DFT results

| crystal | symmetry | system | observed | theory | result |
|---|---|---|---|---|---|
| Ti4GeSi3 | P21/m | - | - | r²SCAN | magnetic moment 0.0 μB/atom |
| Y2MgHfO6 | P21/c | - | - | r²SCAN | density 6.54 g/cm³; energy above competing phases 37 meV/atom; cohesive energy 6.99 eV/atom |
| LiNi12O13 | R-3m | - | - | r²SCAN | calculated band gap 0.0 eV |
| Fe3Co4Si | Im-3m, #229 | - | - | r²SCAN | bulk modulus 210 GPa |
| LiAl(CN2)2 | Pbcn, #60 | - | - | B3LYP | electronic permittivity 3.36; lowest optical vibration at Γ 96 cm⁻¹; highest vibration at Γ, with the longitudinal shift 2318 cm⁻¹ |
| Ba2AgScO4 | P4/mmm | - | - | r2SCAN+rVV10 | volume 18 Å³/atom |
| GaVO4 | C2/m, #12 | - | - | r2SCAN+U | volume 12 Å³/atom |
| Ag2BaSnTe4 | I222 | temperature: 300 | - | Boltzmann equation in PET-MAD, on a structure that the potential relaxed and DFT didn't | mean width of the phonons, as a share of their frequency, at 300 K by the Boltzmann equation in a learned potential 23.38 % |
| LaAcBe2O5 | Cc | - | - | HSE | calculated band gap 5.8 eV |
| Tl2Pd3Te4 | Fddd, #70 | - | - | HSE | formation energy -0.5 eV/atom |
| Na2CdGeSe4 | I-4 | - | - | r2SCAN+rVV10 | magnetic moment 0.0 μB/atom |
| TmY7Ac8O24 | P-1, #2 | - | - | r²SCAN | static dielectric constant 31 |
| Pt4InBi2Te | P-6m2 | - | - | r²SCAN | volume 22 Å³/atom |
| Cs2Hg2ZnSiSe6 | C2/c, #15 | - | - | r²SCAN | formation energy -0.8 eV/atom |
| LiAlO2 | Pnma | - | LiAlO2 (P41212): volume 10.43 Å³/atom (345 K, diffraction) | r2SCAN+rVV10 | volume 8 Å³/atom |
| YRuBeB | Pna21, #33 | (110) surface plane | - | r²SCAN | work function 2.6 eV |
| SrCu4Zn2 | P21/c | (100) surface | - | r²SCAN | surface energy 1.0 J/m2 |
| YZr5N6 | C2/m, #12 | - | - | r²SCAN | volume 12 Å³/atom |
| Ni5Ag7Zn2Al2Ge2 | P4/mmm | - | - | r²SCAN | volume 14 Å³/atom |
| Mg2PtH | I4/mcm, #140 | - | - | r²SCAN | bulk modulus 96 GPa |
| CaHf6TiCo6PtSb7As | R3m, #160 | - | - | r²SCAN | shear modulus 58 GPa; Young's modulus 149 GPa |
| Fe7Ga | I4/mmm | - | - | r²SCAN | volume 12 Å³/atom |
| CaC6 | P6/mmm, #191 | - | - | r²SCAN | volume 10 Å³/atom |
| NbSe2 | P63/mmc, #194 | wavelength: 633, thickness: 10 | plasma energy 1.21 eV (along c, from the integrated optical conductivity, on a single crystal) | PBEsol, from the optical spectrum | plasma energy of the free electrons 3.26 eV |